compound & symmetry & case & theory & remark & result & experiment \\
\hline
MgSiPAs & R3m & - & PET-MAD-S 1.6 (machine-learned potential) & - & ΔE$_f$ -0.23 eV per atom & - \\
Ti$_3$CN$_2$ & I4/mmm & - & DFT (PBEsol) & - & c-axis resistivity scaling figure of merit (ρ$_{0λ}$) 11.21 10⁻¹⁶ Ω m² & - \\
MgCdSSe & R3m & - & PET-OMAD-S (machine-learned potential) & - & average volume per atom 20.0 Å³/atom & - \\
NbW2CN2 & P3m1 & at 2 GPa & r2SCAN meta-GGA & - & unit cell dimension a 3.088 Å; lattice parameter c 18.10 Å; density 11.12 g/cm³; mean nearest-neighbour distance 1.962 Å; shortest bond length from C to its first coordination sphere 1.955 Å; longest C–X distance (X = first-shell neighbor) 2.047 Å & - \\
CuGeO$_2$ & - & sheet, on the lattice of CuSnO2 & DFT (PBEsol) & doubtful & density of states within about 0.2 eV of the Fermi energy 0.236 states/eV per atom & - \\
Na$_2$Hf$_3$Cl$_8$ & R3m & +4.5% biaxial strain in the (11-20) plane, other dimensions held & DFT (PBEsol) & - & calculated direct band gap 0.432 eV & - \\
CaF2-type CoSi$_2$ & - & -1.5% biaxial strain in the (111) plane & DFT (PBEsol) & - & unit cell dimension a 5.282 Å; density 5.192 g/cm³; mean nearest-neighbour distance 2.281 Å; shortest bond length from Co to its first coordination sphere 2.281 Å; longest Co–X distance (X = first-shell neighbor) 2.305 Å; (111) out-of-plane strain 1.231 % & unstrained CoSi2 (CaF2 type (C1), Fm-3m): a = 5.367 Å (X-ray diffraction); unstrained CoSi2 (CaF2 type, Fm-3m): density 4.92 g/cm³ \\
rock-salt BaO & - & - & PBE+SOC & - & electron effective mass m* 0.51 m₀ & BaO (phase not stated): electron mass 0.86 m_e (500 to 700 K, polaron, Hall mobility) \\
Ti$_2$NbS$_2$Se$_4$ & P3m1 & - & rev-vdW-DF2 & - & density 5.078 g/cm³; mean nearest-neighbour distance 2.512 Å; unit cell dimension a 3.454 Å; lattice parameter c 18.00 Å; mean bond length between the Nb site and its 6 nearest neighbours 2.552 Å & - \\
KNa$_2$BN$_2$ & I4/mmm & - & RPBE & - & average volume per atom 16.6 Å³/atom & - \\
MoSeS & C2/m & +2% biaxial strain in the (100) plane & GFN1-xTB (tight binding) & doubtful: it relaxed to a cell whose proportions differ from the given one's by over 8% & average volume per atom 19.7 Å³/atom & - \\
Fe$_3$Co$_3$Mg$_2$C$_2$ & P4mm & +1% uniaxial strain along [110] & DFT (PBEsol) & - & net spin moment 0.51 μB per atom & - \\
KTlIn$_2$C$_2$ & P$\bar{6}$m2 & - & DFT (PBE) & - & softest optical mode frequency at q = 0 (negative if unstable) 31.29 cm⁻¹ & - \\
α-AlF3 & R-3c & - & DFT-LDA & doubtful: it relaxed to a cell whose proportions differ from the given one's by over 8% & K$_0$ 60 GPa & bulk modulus 53.06 GPa (powder, 295 K, diamond-anvil X-ray diffraction) \\
In$_3$Ga$_2$P$_5$ & R3m & -4.5% biaxial strain in the (0001) plane & r2SCAN+D3(BJ) & - & harmonic mean of the directional hole effective masses 0.240 m₀ & - \\
HfTiCl$_8$ & P2 & - & HSE06 hybrid DFT & - & calculated direct band gap 3.744 eV & - \\